| formula | symmetry | method | remark | result | lab value |
|---|---|---|---|---|---|
| Cd2MnUO6 | C2/c | r2SCAN+U | - | V/N 14.2 A^3/atom | - |
| LuRbO2 | R-3m, rhombohedral | r2SCAN+rVV10 | - | net magnetic moment μ 0.00 μB/atom | - |
| YPt2Al | Pnma | DFT (r2SCAN) | - | heat of formation -1.24 eV per atom | - |
| Ga2NiTa5 | I4/mcm, tetragonal | DFT (r2SCAN) | - | heat of formation -0.28 eV per atom | - |
| MnO3H2 | P1, triclinic | r2SCAN+U | - | calculated minimum direct band gap 2.67 eV | - |
| Cs2MnSnTe4 | Fddd | DFT-PBE | - | crystal density 4.46 g/cm^3; energy relative to the most stable decomposition products 10 meV per atom; crystal binding energy relative to isolated atoms 2.88 eV per atom | - |
| Pt2IrHf6 | I4/mmm, tetragonal | DFT (r2SCAN) | - | crystal density 16.02 g/cm^3; crystal binding energy relative to isolated atoms 7.06 eV per atom; total density of states (TDOS) at E_F 0.55 per eV per atom | - |
| Ir2LiP2 | P3_121, trigonal | DFT (r2SCAN) | - | crystal density 8.89 g/cm^3; energy relative to the most stable decomposition products 89 meV per atom; crystal binding energy relative to isolated atoms 5.15 eV per atom; total density of states (TDOS) at E_F 0.36 per eV per atom | - |
| PdK2I6 | P4/mnc, tetragonal | r2SCAN+rVV10 | - | crystal density 4.78 g/cm^3; energy relative to the most stable decomposition products -1 meV per atom; crystal binding energy relative to isolated atoms 2.52 eV per atom | - |
| TlNO3 | Pmmn, orthorhombic | DFT (r2SCAN) | - | net magnetic moment μ 0.00 μB/atom | - |
| In5RhTb | P4/mmm, tetragonal | DFT (r2SCAN) | 4f moments left out | net magnetic moment μ 0.00 μB/atom | - |
| BeTi2Ge2 | P4/mbm, tetragonal | DFT (r2SCAN) | - | net magnetic moment μ 0.00 μB/atom | - |
| KTlCl4 | I41/a | DFT (r2SCAN) | - | V/N 30.8 A^3/atom | volume 30.33 Å³/atom (diffraction) |
| Cu2Fe2S3 | Cmcm | r2SCAN+rVV10 | - | calculated minimum direct band gap 0.55 eV | - |
| CrLi2O2 | Immm, orthorhombic | r2SCAN+rVV10 | - | net magnetic moment μ 0.00 μB/atom | - |
| GePH2 | C2, monoclinic | DFT (r2SCAN) | - | crystal density 2.35 g/cm^3; energy relative to the most stable decomposition products 79 meV per atom; crystal binding energy relative to isolated atoms 2.93 eV per atom | - |